Computed values

AlFe$_{8}$Hf$_{2}$Nb (space group No. 160) was studied in r²SCAN, where its theoretical density equals 9.29 g/cm³, its energy relative to competing phases equals 31 meV atom⁻¹, its crystal binding energy relative to isolated atoms equals 5.19 eV atom⁻¹ and its density of states at the Fermi level equals 0.55 per eV per atom.
Co2Si-type GeSr$_{2}$ was studied in HSE, where its E$_{form}$ equals -0.58 eV atom⁻¹.
Li$_{4}$Ni$_{3}$O$_{16}$Sb$_{2}$Sn$_{3}$ (space group No. 8) was studied in r2SCAN+U, where its E$_{form}$ equals -1.82 eV atom⁻¹.
Within r²SCAN, Mn$_{2}$NZn (space group No. 63) is found to have a theoretical density of 6.69 g/cm³, an energy relative to competing phases of 16 meV atom⁻¹, a crystal binding energy relative to isolated atoms of 3.57 eV atom⁻¹ and a density of states at the Fermi level of 0.30 per eV per atom.
Within HSE, ZnInPSe (space group R3m) is found to have a calculated E$_{gap}$ of 1.76 eV.
Within r2SCAN+rVV10, C$_{4}$H$_{6}$O$_{2}$S$_{2}$ (space group No. 2) is found to have a mean atomic volume of 10.3 Å^3/atom. As measured, it has a volume of 10.92 Å³/atom (153 K, diffraction).
Li$_{2}$C$_{6}$H$_{4}$O$_{8}$S$_{2}$·4H$_{2}$O (space group No. 2) was studied in HSE, where its calculated smallest direct band-gap energy E$_{g}$,dir equals 4.37 eV.
Within r²SCAN, AlFeHf (space group No. 63) is found to have a modulus of rigidity (G) of 91 GPa and a Young modulus of 221 GPa.
Ni$_{2}$Si$_{2}$Zn(11$\bar{2}$0) (space group No. 164) (nonmagnetic calculation) was studied in r²SCAN, where its surface energy γ equals 1.32 J/m^2.
Within r2SCAN+rVV10, I$_{3}$MgRb (space group No. 194) is found to have a mean atomic volume of 39.1 Å^3/atom.
cubic O$_{3}$PbZr (space group No. 221) was studied in r²SCAN, where its mean atomic volume equals 14.4 Å^3/atom. In the lab, O3PbZr (Pbam) shows a volume of 14.27 Å³/atom (100 K, diffraction).
Within r2SCAN+rVV10, ordered Mg$_{0.8}$Zn$_{0.2}$Se(11$\bar{2}$0) (space group No. 160) is found to have a surface energy γ of 0.60 J/m^2.